First-principles data

WN (space group Pm-3m, cubic), ε_biax = -2% in the (001) plane / PBEsol / ρ × λ parallel to the c axis: 10.45 10⁻¹⁶ Ω m² / total energy per atom referenced to zero strain: 28.84 meV/atom / average in-plane stress (σxx + σyy)/2 (tensile > 0): -21.35 GPa
MnAg2AuS4 (space group I-42m) / PBEsol / mean atomic volume: 20 A^3/atom
Al4CO4 (space group Cmc21), +1% biaxial strain in the (001) plane / r2SCAN / frequency of the lowest Γ-point optical mode (negative values denote imaginary frequencies): 160.3 cm-1 / mean clamped-ion dielectric constant: 3.151 / orientationally averaged refractive index in the long-wavelength limit: 1.775; vs observed: unstrained Al4CO4 (orthorhombic): refractive index 1.985 (at 589 nm, least principal value)
Ga5As4Bi (space group Imm2, orthorhombic) / PBEsol / bulk modulus B0: 61 GPa
VN2S6 (space group R3, rhombohedral), ε_biax = +1.5% in the (0001) plane / r²SCAN+D3(BJ) / DOS within ~0.2 eV of EF: 0.376 states/eV per atom / total energy per atom referenced to zero strain: 3.675 meV/atom / average in-plane stress (σxx + σyy)/2 (tensile > 0): 2.275 GPa
LuIn3O4F4 (space group P1, triclinic) / r2SCAN / largest normal-mode wavenumber at the simulation cell's Brillouin-zone center: 637.9 cm-1 / mixing energy relative to InOF and LuOF in the P21/c structure: 11.18 meV/atom
ZnCdSSe (space group Pmc21, orthorhombic) / r2SCAN / frequency of the lowest Γ-point optical mode (negative values denote imaginary frequencies): 44.84 cm-1 / mean clamped-ion dielectric constant: 5.879 / orientationally averaged refractive index in the long-wavelength limit: 2.425
Mg2PdAl (space group P63/mmc) / PET-OMat-S (machine-learned potential) (remark: without LO-TO splitting) / maximum zone-center phonon frequency (no LO-TO splitting): 309 cm-1
BaIrRhB2 (space group I-4m2, tetragonal) / PBEsol / bulk modulus B0: 103 GPa
Sr2As2O2S3 (space group C2/m, monoclinic) / RS-DDH / calculated lowest direct band-gap energy E_dir: 1.985 eV
Ag2ZnSnS4 (space group Pc), -0.75% biaxial strain in the (001) plane / HISS+SOC / calculated energy gap: 2.4 eV
ErCu4Zn (space group F-43m, cubic), cell parameters taken from ScCu4Zn / r2SCAN / calculated energy gap: 0.0 eV
Cd3Zn2Te5 (space group R3m, rhombohedral) / PBEsol / frequency of the lowest Γ-point optical mode (negative values denote imaginary frequencies): 22.25 cm-1
AuO (space group I41/a, tetragonal) / r2SCAN (remark: without LO-TO splitting) / maximum zone-center phonon frequency (no LO-TO splitting): 636 cm-1
Ba2Ag (space group I4/mmm, tetragonal) / PBEsol / electrical resistivity at 300 K: 39 micro-ohm cm
Cd2PAt (space group I-42d, tetragonal) / HSE06 / calculated energy gap: 1.5 eV
Mg4CdTe5 (space group R3m, rhombohedral) / r2SCAN / crystal density: 4.130 g/cm³ / mean distance to the closest neighbouring atom: 2.803 Å / unit-cell parameter a: 4.587 Å / unit-cell edge length c: 56.10 Å / average Te-site bond length (4 nearest neighbors): 2.808 Å
PbTiO3 (space group C2/m, monoclinic) / N12 / mean atomic volume: 14 A^3/atom; vs observed: PbTiO3 (P4mm): volume 12.66 Å³/atom (90 K, diffraction)
MgZnRh2N2 (space group P4/mmm, tetragonal) / PBEsol / formation energy: 0.0 eV atom⁻¹
Pt3Ag2Cu (space group P-3m1, trigonal) / PET-OMAD-S (machine-learned potential) / elastic stiffness constant C44: 33.72 GPa / Poisson's ratio (Voigt–Reuss–Hill average): 0.356 / speed of sound (longitudinal, polycrystalline): 4.074 km s⁻¹ / shear sound speed (polycrystalline): 1.925 km s⁻¹ / θD^el: 262.1 K
Bi4SeS3Te2 (space group Pm, monoclinic) / HSE06+D3(BJ) / mean atomic volume: 28 A^3/atom
Zn2AlBiO6 (space group R3), -3% biaxial strain in the (11-20) plane / PBE0 / calculated energy gap: 3.2 eV
HfZrIr2As2 (space group P-4m2, tetragonal) / PBEsol / mean atomic volume: 19 A^3/atom
Zr2TiS2Se4 (space group P-3m1, trigonal) / r²SCAN+D3(BJ) / crystal density: 4.837 g/cm³ / mean distance to the closest neighbouring atom: 2.604 Å / unit-cell parameter a: 3.669 Å / unit-cell edge length c: 17.97 Å / average Zr-site bond length (6 nearest neighbors): 2.666 Å